DFT results

Task: estimate the r2SCAN meta-GGA result for the (100) facet of SrAg26F27 in Fm-3m, no. 225.
Answer: work function 4.63 eV

Task: estimate the r2SCANh result for Cu16GeSi7Se16S8 in Pm, no. 6.
Answer: calculated band gap 1.41 eV

Q: What does r2SCANh give for OsIn31P32 in P-43m, no. 215?
A: The net spin moment is 0.00 μ_B/atom.

Task: estimate the the study of a defect (r2SCAN, against HSE06's band edges) result for Zn at an interstitial site in Cu2HgGeSe2S2 in C2, no. 5.
Answer: defect formation energy at mid-gap under the most favorable growth conditions 1.80 eV and energy to form the interstitial from its elemental reservoir at a mid-gap Fermi level 0.57 eV

Q: What does r2SCAN meta-GGA give for Mn4FeGa in C2/m, no. 12 (spin-restricted)?
A: The theoretical density is 8.80 g cm⁻³, the cohesive energy E_c is 2.90 eV atom⁻¹ and the density of states at the Fermi energy is 1.698 per eV per atom.

Q: What does r2SCAN meta-GGA give for the (001) facet of SrAu4Cd2 in I4/mmm, no. 139?
A: The work function is 4.03 eV.

Q: What does r2SCAN meta-GGA give for the (100) facet of rock-salt zirconium nitride (remark: on (100), C next to Zr, H to N)?
A: The r²SCAN co-adsorption energy of adjacent CH4 fragments is 1.00 eV.

Task: estimate the DD-r2SCANH with spin-orbit coupling result for ZnGa2GeN4 in I-42m, no. 121.
Answer: calculated band gap 3.43 eV
Experimentally, ZnGa2GeN4 (alloy, P63mc) has a band gap of 3.02 eV.

Q: What does GGA-PBEsol give for VCr2AlB4 in Pmmm, no. 47?
A: The weighted surface energy γ̄ (Wulff shape) is 3.072 J/m^2, the Wulff area ratio A_{hkl}/A_total for the dominant form is 45 %, the flatness of the minimum-surface-energy crystal shape is 1.12, the elongation of the equilibrium morphology is 1.05, the Wadell sphericity of the Wulff polyhedron is 0.93 and the ΔE_f (5 nm particle) is -0.421 eV atom⁻¹.

Q: What does r2SCAN+rVV10 give for the (001) facet of Ca3Zr2O7 in Cmcm, no. 63?
A: The VBM depth below vacuum is 6.43 eV.

Q: What does r2SCAN meta-GGA give for a neutral Ca vacancy in CaIrSn in Pnma?
A: The vacancy-induced change in total magnetic moment is 0.00 μ_B.

Q: What does r2SCAN meta-GGA give for AcGaN in P4/nmm, no. 129?
A: The net spin moment is 0.00 μ_B/atom.

Q: What does r2SCAN+U give for La4Co3O9 in Pnma, no. 62?
A: The largest atomic magnetic moment is 2.48 μ_B, the μ_0M is 0.00 T and the energy advantage of parallel spin alignment over the best alternative arrangement is -64 meV per magnetic atom.

Task: estimate the r2SCAN+rVV10 result for the (10-10) surface of ZrNbGa in P63/mmc.
Answer: work function 3.83 eV

Q: What does r2SCAN meta-GGA give for SrPdTl2 in Cmcm, no. 63?
A: The net spin moment is 0.00 μ_B/atom.

Q: What does the study of a defect in HSE06 (with r2SCAN+rVV10's lattice and size correction) give for a substitutional Zr impurity at the Y site in CsYI4 in C2/c, no. 15?
A: The HSE06 defect acceptor level above the VBM is 3.37 eV, the distance of the deepest charge transition level from the closer band edge, calculated with HSE06 is 1.93 eV and the HSE06 dopant donor ionization energy E_C − E_D is 1.93 eV.